First-principles data

Calculations on CaCu5-type SrCu5 with DFT-LDA (remark: without LO-TO splitting) yield a highest optical phonon frequency at Γ of 268 cm^-1. With LDA+U, we obtain for MgGeO2 [#166] (remark: without LO-TO splitting) a highest optical phonon frequency at Γ of 502 cm^-1. Calculations on HfZr2TiN4 [#123] with r2SCAN meta-GGA (remark: without LO-TO splitting) yield a highest optical phonon frequency at Γ of 546 cm^-1. Calculations on Ga3P2Sb [#119] with DFT (PBEsol) (remark: without LO-TO splitting) yield a highest optical phonon frequency at Γ of 343 cm^-1. Experimentally, Ga3P2Sb (alloy, F-43m) has a highest zone-centre phonon of 335 cm⁻¹ (film, Raman scattering). With DFT (PBE), we obtain for rock salt PbSe [#225] (under 4 GPa) (remark: without LO-TO splitting) a highest optical phonon frequency at Γ of 66 cm^-1. Experimentally, PbSe (Fm-3m) at ambient pressure has a zone-centre TO phonon of 5.4 meV (far-infrared reflection). Calculations on hexagonal InGaO3 (under 6 GPa) with DFT (PBEsol) (remark: without LO-TO splitting) yield a highest optical phonon frequency at Γ of 681 cm^-1. Calculations on fluorite-type PtGa2 [Fm-3m] (+1.12% shear strain between [110] and [001]) with r2SCAN meta-GGA (remark: without LO-TO splitting) yield a highest optical phonon frequency at Γ of 167 cm^-1. Calculations on fluorite-type LaH2 [#225] ((001) biaxial strain, ε_∥ = +1%, ε_⊥ = 0) with r2SCAN meta-GGA (remark: without LO-TO splitting) yield a highest optical phonon frequency at Γ of 943 cm^-1. Calculations on TiCuAl [#216] with SevenNet-0 (machine-learned potential) (remark: without LO-TO splitting) yield a highest optical phonon frequency at Γ of 274 cm^-1. Calculations on BaAg2As2 [#139] with DFT (PBEsol) (remark: without LO-TO splitting) yield a highest optical phonon frequency at Γ of 176 cm^-1. With DFT (PBEsol), we obtain for Ir3Ni [#187] (remark: without LO-TO splitting) a highest optical phonon frequency at Γ of 261 cm^-1. With r2SCAN meta-GGA, we obtain for ZrVN [P4/nmm] (remark: without LO-TO splitting) a highest optical phonon frequency at Γ of 502 cm^-1. Calculations on BiGaN2 [#115] with DFT (PBEsol) (remark: without LO-TO splitting) yield a highest optical phonon frequency at Γ of 519 cm^-1. With DFT (PBEsol), we obtain for rock salt SrS (biaxial ε_∥ = +3%, (111) plane) (remark: without LO-TO splitting) a highest optical phonon frequency at Γ of 172 cm^-1. Experiment gives unstrained SrS (NaCl type, Fm-3m) a zone-centre TO phonon of 194 cm⁻¹. Calculations on YGa2 [#191] with DFT (PBEsol) (remark: without LO-TO splitting) yield a highest optical phonon frequency at Γ of 275 cm^-1. With PET-OMat-S+D3(BJ) (machine-learned potential), we obtain for Ba2PI [#166] (remark: without LO-TO splitting) a highest optical phonon frequency at Γ of 207 cm^-1. Calculations on Sr2Ge [#62] with DFT (PBEsol) (remark: without LO-TO splitting) yield a highest optical phonon frequency at Γ of 152 cm^-1. Calculations on Ta2TiCN2 [#187] with DFT (PBEsol) (remark: without LO-TO splitting) yield a highest optical phonon frequency at Γ of 684 cm^-1. With DFT (PBEsol), we obtain for RuAlN2 [#115] (remark: without LO-TO splitting) a highest optical phonon frequency at Γ of 753 cm^-1. With DFT-LDA, we obtain for MgPdBi [#216] (remark: without LO-TO splitting) a highest optical phonon frequency at Γ of 206 cm^-1. Calculations on magnesite (MgCO3) [R-3c] with DFT (PBEsol) (remark: without LO-TO splitting) yield a highest optical phonon frequency at Γ of 1448 cm^-1. In experiments on it, the highest zone-centre phonon is 1446 cm⁻¹ (single crystal, Raman). With DFT (PBEsol), we obtain for hexagonal Li3P (biaxial ε_∥ = -1%, (0001) plane) (remark: without LO-TO splitting) a highest optical phonon frequency at Γ of 501 cm^-1. Calculations on rock-salt LaP [Fm-3m] with BLYP (remark: without LO-TO splitting) yield a highest optical phonon frequency at Γ of 142 cm^-1. With DFT (PBEsol), we obtain for W3Re2 [R-3m] (remark: without LO-TO splitting) a highest optical phonon frequency at Γ of 184 cm^-1.